Formula & Space group & System & experimental value & Method & Result \\
\hline
tetragonal GdMo$_{2}$Al$_{4}$ & I4/mmm & - & - & DFT-r2SCAN & atomic volume 17 A^3/atom \\
tetragonal BeSO$_{4}$ (beryllium sulfate) & I-4 & - & volume 11.59 Å³/atom (diffraction) & DFT-r2SCAN & atomic volume 12 A^3/atom \\
trigonal CaAlTeBr$_{3}$ & P3m1 & temperature: 300, carriers: holes, doping: 19 & - & derived from HSE06 and from r2SCAN's bands with HSE06's correction to the gap (with spin-orbit coupling) & theoretical E$_{g}$ (with SOC) 3.25 eV \\
cubic Hf(CN$_{2}$)$_{2}$ (hafnium carbodiimide) & Pn-3m & - & - & DFT-HSE06 & theoretical minimum vertical gap between the valence and conduction bands 4.12 eV \\